DFT results

Ruddlesden-Popper Ba2O4Zr (I4/mmm), Sb(Zr), 1 in 5 / DFT-PBEsol / total magnetic moment per cell: 1 μB / highest spin magnetic moment among all atomic sites: 0.254 μB
SiSn (P1), P substituting for Si (site 4 of 4), 1 in 16 / DFT (r2SCAN) / lattice parameter along the a axis: 4.234 Å / b: 7.289 Å / lattice parameter c: 7.431 Å / mean distance between the dopant and its 4 nearest neighbours: 2.591 Å / volume change per atom: 0.054 %
trigonal ordered In0.5Ga0.5As (P3m1), (11-20) surface, 4.2 Å film / HSE03 / valence band maximum below the vacuum level: 5.74 eV
trigonal Co3Ge2SiTi3 (P3), neutral Va(Ge) (next to 6 Co and 3 Ti), 27-atom cell / DFT-PBEsol / average nearest-neighbor outward relaxation at the defect site: -0.214 Å / largest displacement magnitude among host-lattice atoms: 0.524 Å
Cu2InAl3 (Fmm2) / PET-OMat-S (machine-learned potential) / ΔHf: -0.06 eV per atom
trigonal NbS2Se2W (P3m1), Bi(W), 1 in 4 / DFT (LDA) / density of states within about 0.4 eV of the Fermi energy: 0.540 states/eV per atom
orthorhombic Co3Cu2 (Immm), (001) surface, 6.3 Å film / DFT-PBE / specific surface energy: 1.68 J/m²
Zn3SSeTe (P3m1) / DFT-PBE / lattice parameter along the a axis: 4.097 Å / lattice parameter c: 10.04 Å / mass density: 4.947 g/cm^3 / mean nearest-neighbour distance: 2.456 Å / shortest interatomic distance: 2.346 Å
hexagonal S2SeTi3 (P-6m2), substitutional vanadium impurity at the titanium site (next to 3 S and 3 Se), 16.7% V / DFT-PBE / density of states within about 0.4 eV of the Fermi energy: 0.512 states/eV per atom
orthorhombic ordered HgSe0.5Te0.5 (Pmc2_1), (110) surface, 7.8 Å film / DFT-PBEsol / valence band maximum below the vacuum level: 5.10 eV
ScInAl2O6 (R3) / DFT-PBE / bulk modulus B: 173 GPa
CdAs (Pbca), (010) surface, 11.7 Å film / PBEsol+D3(BJ) / valence band maximum below the vacuum level: 4.63 eV
rock-salt BiLu (Fm-3m), (001) surface, 18.4 Å film / DFT (r2SCAN) / workfunction: 4.03 eV
face-centered cubic Pb / SCAN / cell volume per atom: 30.7 Å³ per atom [expt.: volume 30.32 Å³/atom (diffraction)]
Hf2ScN3 (Immm) / DFT (r2SCAN) (remark: doubtful: it includes the strain energy of another functional's geometry) / ΔHf: -2.13 eV per atom
Ba2ZrTiO6 (P4mm), N substituting for O (next to 1 Ti and 1 Zr), 8.33% N / DFT-PBE (remark: doubtful) / highest spin magnetic moment among all atomic sites: 0.485 μB
orthorhombic AgAl (Pmmn), neutral Va(Ag), under -1.2% of biaxial strain in the (010) plane, 32-atom cell, Ag-rich / MACE-MPA-0 (machine-learned potential) / E_form: 0.68 eV
hexagonal HfN (P6_3/mmc), (10-10) surface, 8.1 Å film / DFT-PBEsol / mean nearest-neighbour distance: 2.200 Å / slab thickness between the outermost nuclei: 6.790 Å / shortest interatomic distance: 2.166 Å
tetragonal ordered Hf0.25Zr0.75O2 (I-42m) / DFT-PBEsol / mass density: 7.263 g/cm^3 / mean nearest-neighbour distance: 2.069 Å / lattice parameter along the a axis: 5.063 Å / lattice parameter c: 10.35 Å / average nearest-neighbor distance around Zr (CN = 4): 2.073 Å / average nearest-neighbor distance around Hf (CN = 4): 2.064 Å
rock-salt NY (Fm-3m), (110) surface, 6.9 Å film / DFT-PBEsol / E_vac − E_CBM: 1.91 eV
monoclinic NiPdSi2 (P2_1/m), Sb(Si) (6-fold site), 1 in 16 / DFT-PBE / lattice parameter along the a axis: 5.424 Å / b: 3.470 Å / lattice parameter c: 5.972 Å / mean distance between the dopant and its 6 nearest neighbours: 2.582 Å / volume change per atom: 2.650 %
hexagonal diamond Sn, (0001) surface, 11.3 Å film, hydrogen-capped / DFT-PBEsol (remark: doubtful) / density of states within about 0.2 eV of the Fermi energy: 0.021 states/eV per atom
AlAs3GaIn, film, in (10-10) orientation,, about 7 Å thick (on the ordered crystal's own axes), with P for the outermost As / DFT-PBEsol / valence band maximum below the vacuum level: 5.33 eV
Cu3VSe4 (P-43m) / PET-OMat-S (machine-learned potential) / cell volume per atom: 22.2 Å³ per atom
epsilon-GaSe, 2D form, 4 layers / PBE+D3 / direction-averaged hole mass mh (harmonic mean): 1.742 m_0
rhombohedral BiSbSe3 (R3m), 2D form, 2 layers / PBEsol+D3(BJ) / valence band maximum below the vacuum level: 5.23 eV
monoclinic AlN3Sc2 (C2/m), (001) surface, 11.8 Å film / DFT (r2SCAN) / mean nearest-neighbour distance: 2.073 Å / slab thickness between the outermost nuclei: 10.49 Å / shortest interatomic distance: 2.012 Å
orthorhombic HfO5W (Pmma), neutral Va(Hf), 28-atom cell, from the pure elements / DFT-PBEsol / E_form: 15.97 eV
monoclinic Al6WZr (C2/m), neutral H(i), under +1% of biaxial strain in the (001) plane ({101} on the underlying tetragonal axes), 24-atom cell, from the pure elements / MACE-MPA-0 (machine-learned potential) / E_form: 0.28 eV
hexagonal NbS2 (P6_3/mmc), neutral N(i), 24-atom cell / PBE+D3(BJ) / largest displacement magnitude among host-lattice atoms: 0.742 Å
fluorite-type Al2Cu, (110) surface, 6.1 Å film / DFT-PBE / mean nearest-neighbour distance: 2.503 Å / slab thickness between the outermost nuclei: 4.115 Å / shortest interatomic distance: 2.501 Å
trigonal Cd2IP (P3m1), (11-20) surface, 8.7 Å film / revTPSS / valence band maximum below the vacuum level: 5.25 eV